Crystal & Space group & Case & Functional & Remark & Result & experiment \\
\hline
C2H6Se6 & P21/c & -1% uniaxial strain along [010] & HSE06+D3 & - & lattice constant a 9.391 Å; lattice constant b 4.292 Å; lattice constant c 15.43 Å; density 2.907 g/cm³; mean distance to the nearest neighbour 1.517 Å; shortest distance from C to its first shell of neighbours 1.462 Å & - \\
In5N2PAs2 & No. 160 & - & hybrid DFT (HSE06) & - & density of states within about 0.2 eV of the Fermi level 0.067 states/eV per atom & - \\
Ti3MoSi4C8 & No. 160 & external pressure of 3 GPa & DFT (PBEsol) & - & volume 11.4 Å³ per atom & - \\
NbNi2Al8 & No. 71 & - & optB88-vdW & doubtful: the average over energy may be far from the value at the Fermi level itself, and can even change the other way & density of states within about 0.4 eV of the Fermi level 0.317 states/eV per atom & - \\
ZrRuCoGe & No. 129 & - & DFT (PBEsol) & - & volume 14.1 Å³ per atom & - \\
C5Cl3MnO5Sn & No. 14 & +1% (001) biaxial strain & rVV10 & - & mean electron mass 1.82 electron masses & - \\
Ag4CuIn3 & No. 156 & - & DFT (r2SCAN) & - & volume 19.0 Å³ per atom & - \\
C12H12Br4CuN2 & No. 2 & +0.8% (100) biaxial strain & HSE06+D3(BJ) & - & volume 12.1 Å³ per atom & unstrained C12H12Br4CuN2 (P-1): volume 12.62 Å³/atom (120 K, diffraction) \\